Within r²SCAN, VW$_6$O$_{12}$ (space group R$\bar{3}$, rhombohedral) is found to have a formation energy from the elements of -2.1 eV atom⁻¹.
Within r2SCAN+rVV10, the (201) surface of Cd2ZnBe7Te10 (space group P-4m2) (remark: may be polar) is found to have an E$_{surf}$ of 0.5 J m-2.
Within r2SCAN+U, LaCr3O6 (space group C2/m) is found to have a computed direct band gap of 3.27 eV.
Within r²SCAN, Cu$_2$In$_3$Al (space group P$\bar{4}$m2, tetragonal) is found to have a phonon-limited resistivity at 300 K along the most conductive direction (r2SCAN) of 5.37 micro-ohm cm, a ρ$_{max}$/ρ$_{min}$ over crystal directions in r2SCAN of 1.09, a r2SCAN electron-phonon resistivity at 77 K in the Ziman approximation of 0.93 micro-ohm cm, a temperature coefficient of resistivity (TCR) due to electron-phonon scattering at 300 K, calculated with r2SCAN of 0.358 % per K, a Drude momentum relaxation time at T = 300 K calculated with r²SCAN of 14.0 fs and an unscreened plasma frequency ω$_p$ from the r²SCAN functional of 7.95 eV.
rhombohedral LaAlO3 (space group R-3c) (temperature: 300, grain: 20, mass of: Al, mass: 58.9) was studied in Boltzmann equation in PET-MAD, on a structure that the potential relaxed and DFT didn't, with Al's mass set to 58.9, where its κ$_{ph}$,avg (grain size 20 nm, T = 300 K, MLIP-BTE, mass of one species changed) equals 5.42 W/mK.
Within r²SCAN, Cs3KHf2O6 (space group P21/m) is found to have a ρ of 5.95 g/cm^3, a signed distance to the hull of all other phases (positive above) of 15 meV atom⁻¹ and a cohesive energy E$_c$ of 5.42 eV atom⁻¹.
The (110) surface of TiWO4 (space group C2/m) was studied in r2SCAN+rVV10 (remark: perhaps lowered by a distortion), where its E$_{surf}$ equals 1.4 J m-2.
Within AMSET without the carriers' screening of phonons (r2SCAN's bands fitted to HSE06's, with spin-orbit coupling), SnS (space group P213) (temperature: 300, bands: hse06, carriers: holes, doping: 19) is found to have a p-type carrier mobility at 300 K computed with AMSET of 38 cm2/V·s, a hole drift mobility along the second-best axis at T = 300 K from AMSET of 38 cm2/V·s, a relative contribution of polar optical phonons to hole scattering in the pure crystal at 300 K of 95 %, a 1/τ$_{POP}$ (holes, pure crystal, 300 K) of 54.2 per ps, a μ$_h$ (p = 10¹⁹ cm⁻³, 300 K, AMSET) of 28 cm2/V·s and an AMSET electrical conductivity at 300 K for a hole concentration of 10¹⁹ cm⁻³ of 45 S/cm. Experimentally, SnS (orthorhombic, distorted NaCl, Pnma) has a hole mobility of 90 cm²/(V s) (300 K).
Within HSE, L-antimony(III) oxide fluoride (space group Pnma, orthorhombic) is found to have a net spin moment of 0.0 Bohr magnetons per atom.
Within r2SCAN+DMFT at 600 K with a fixed double counting, Fe3Zn (space group Fm-3m) (double counting: fixed, bands: r2scan, kelvin: 600) is found to have a relative change in ρ at one-tenth of the assumed scattering rate of 8 %, a thermoelectric power factor S²σ of the paramagnetic phase at 600 K from DMFT of 0.6 μW/(cm K²) and a paramagnetic DMFT electronic thermal conductivity at 600 K of 9.7 W/mK.
CuMg$_4$O$_5$ (space group I4/m, tetragonal) was studied in r2SCAN+U, where its net spin moment equals 0.0 Bohr magnetons per atom.
cubic barium zirconium oxide (space group Pm$\bar{3}$m, cubic) was studied in HSEsol (remark: without LO-TO splitting), where its maximum zone-center phonon frequency (no LO-TO splitting) equals 519 cm^-1. Experiment gives BaZrO3 (Pm-3m) a highest zone-centre phonon of 516 cm⁻¹ (cubic perovskite, single crystal, infrared reflectivity with Kramers-Kronig analysis).